WMo3Te8 (Pmm2), -2% biaxial strain in the (010) plane by HSE06@PBE => theoretical lowest direct bandgap 1.182 eV
Tl2Y2S3O (#6), biaxial ε_∥ = +1%, (001) plane by HSE06@PBE => theoretical lowest direct bandgap 2.538 eV
zinc metatitanate (#161), in the unit cell of ZnZrO3 by DFT-PBE => theoretical lowest direct bandgap 3.203 eV; vs experiment: unstrained ZnTiO3 (R-3): band gap = 3.1 eV
calcium sulfate (#216) by DFT-HSE06 => theoretical lowest direct bandgap 6.568 eV
hydrogen (#139) by GW (G₀W₀@LDA) => theoretical lowest direct bandgap 15.22 eV; vs experiment: H2 (P63/mmc): band gap = 14.5 eV (vacuum-ultraviolet absorption)
TaNbO5 (#10), biaxial ε_∥ = -1.2%, (001) plane by optB88-vdW => theoretical lowest direct bandgap 2.717 eV
platinum diselenide, two-dimensional structure, uniaxial strain ε_yy = -1.2%, y in-plane and ⊥ shortest lattice vector by PW91 => theoretical lowest direct bandgap 1.579 eV
Ba2SnTiO6 (#225) by DFT-HSE06 => theoretical lowest direct bandgap 4.274 eV
W2Se3Te (#156) by DFT-HSE06 => theoretical lowest direct bandgap 1.496 eV
Sc2Zr2O7 (#227) by r2SCAN0 => theoretical lowest direct bandgap 4.317 eV
kesterite Ag2ZnGeS4 (#82) by PBE0@PBE => theoretical lowest direct bandgap 2.716 eV; vs experiment: Ag2ZnGeS4 (tetragonal, I-42m): band gap = 2.5 eV
InGaSSe, two-dimensional structure, +0.5% equibiaxial in-plane strain by DFT-PBEsol => theoretical lowest direct bandgap 1.861 eV
LiMnF3 (R-3) by B3LYP => theoretical lowest direct bandgap 5.802 eV, largest local magnetic moment (spin contribution) 4.595 μB
cadmium zirconate (#161), biaxial ε_∥ = +1%, (10-10) plane by HSE06@PBE => theoretical lowest direct bandgap 4.099 eV
Sr2HfPbO6 (#225) by DFT-HSE06 => theoretical lowest direct bandgap 3.850 eV
indium monosulfide (#187), biaxial ε_∥ = +1.5%, (0001) plane by PBE+D3(BJ) => theoretical lowest direct bandgap 0.480 eV; vs experiment: unstrained InS (β, orthorhombic): smallest direct gap = 2.58 eV
Hf2ZrTiO8 (#111), +1.5% biaxial (001) strain at constant perpendicular cell length by DFT-HSE06 => theoretical lowest direct bandgap 5.144 eV
rock-salt PbTe (Fm-3m) by GW (G₀W₀@PBE) => theoretical lowest direct bandgap 0.877 eV; vs experiment: smallest direct gap = 0.32 eV (rocksalt, 300 K)
W2Te3S, two-dimensional structure, -1.5% equibiaxial in-plane strain by DFT-r2SCAN => theoretical lowest direct bandgap 1.436 eV
Hf3ZrO8 (#115) by GW (G₀W₀@PBE) => theoretical lowest direct bandgap 6.011 eV
Pb7SSe3Te3 (#8), under +3% shear between [100] and [010] by DFT-r2SCAN (remark: doubtful: the cells may differ in a second way, such as a distortion that only some of them made, so their differences needn't come from the stated change) => theoretical lowest direct bandgap 0.875 eV
SiGe (P3m1), +2% uniaxial strain along [0001] by DFT-r2SCAN => theoretical lowest direct bandgap 1.104 eV
MoSeTe (#187), biaxial ε_∥ = +1.5%, (0001) plane by DFT-HSE06 => theoretical lowest direct bandgap 0.881 eV
HfZr3O8 (P-42m) by DFT-HSE06 => theoretical lowest direct bandgap 5.908 eV